A (110)-oriented surface of titanium nitride (TiN) (6.0 Å film) was studied in WC, where its work function equals 3.10 eV. As measured, TiN (Fm-3m) has a work function of 4.7 eV.
A (101)-oriented surface of Zr-Ni compound Zr2Ni (space group No. 140) (8.0 Å film) was studied in r²SCAN, where its work function equals 3.49 eV.
The (11-20) surface of Au3AgIn (space group P3m1) (6.9 Å film) was studied in LDA, where its work function equals 4.91 eV.
Within PBE, substitutional antimony on the tungsten site in a sheet of tantalum tungsten selenide (TaWSe4) (16.7% Sb) is found to have a work function of 5.27 eV.
Within PBE, the Pt2GeSi(100) surface (space group No. 51) (7.5 Å film) is found to have a work function of 4.92 eV.
the WSiC2(11-20) surface (space group No. 186) (7.7 Å film) was studied in PBE, where its work function equals 4.63 eV.
Within r²SCAN, the (0001) surface of hcp Ru (space group P63/mmc) (8.5 Å film) is found to have a work function of 4.99 eV. In the lab, it shows a work function of 5.52 eV (single crystal, (0001) face, photoemission).
The (0001) surface of Ni2In3 (space group P-3m1) (10.7 Å film) was studied in PBE, where its work function equals 4.12 eV.
A (100) surface slab of Al-Cu compound Al2Cu (about 13 Å thick, with Ir for the outermost Cu) was studied in PBEsol (remark: doubtful), where its work function equals 4.46 eV.
A nanosheet of tantalum tin selenide (TaSnSe4) (space group No. 10) (1 layer) was studied in PBE, where its work function equals 5.31 eV.
Within PBE, a (0001)-oriented surface of titanium (Ti) (space group No. 191) (7.5 Å film) is found to have a work function of 3.72 eV. As measured, Ti (P63/mmc) has a work function of 4.45 eV ((0001) face).
A (10-10)-oriented surface of Re-Ru compound ReRu (space group No. 166) (6.3 Å film) was studied in RPBE, where its work function equals 4.42 eV.
A (001)-oriented surface of Ni-Sn compound Ni3Sn4 (space group No. 12) (15.0 Å film) was studied in r²SCAN, where its work function equals 4.38 eV.
Within optB86b-vdW, a nanosheet of titanium disulfide (TiS2) (space group No. 164) (2 layers) is found to have a work function of 5.95 eV.
A (001)-oriented surface of cobalt monoboride (CoB) (space group No. 62) (7.8 Å film) was studied in LDA, where its work function equals 5.39 eV.
The (001) surface of C54 TiSi2 (space group Fddd) (4.3 Å film) was studied in PBEsol, where its work function equals 4.04 eV. As measured, TiSi2 (Fddd) has a work function of 3.95 eV.
Within r²SCAN, the CoIrGeSi(001) surface (space group No. 4) (9.4 Å film) is found to have a work function of 4.73 eV.
Within PBEsol, a (001)-oriented surface of copper (Cu) (3.6 Å film) is found to have a work function of 4.78 eV. Experimentally, it has a work function of 4.6 eV (single crystal, (001) face).
Within r²SCAN, a (110)-oriented surface of Li-In compound LiIn (space group No. 221) (18.9 Å film) is found to have a work function of 3.56 eV.
Within PBEsol, the (010) surface of RuCoNi (space group P21/m) (5.1 Å film) is found to have a work function of 4.60 eV.
The (001) surface of NbGe2 (space group I4/mmm) (8.5 Å film) was studied in PBEsol, where its work function equals 4.18 eV.
Within PBE+D3, a (11-20)-oriented surface of gallium indium nitride (GaInN2) (space group No. 166) (9.5 Å film) is found to have a work function of 4.71 eV.
Within PBE, the Fe2SeTe(11-20) surface (space group No. 187) (3.9 Å film) is found to have a work function of 4.15 eV.
the Sn3CGe2(11-20) surface (space group No. 156) (6.1 Å film) was studied in PBE, where its work function equals 4.37 eV.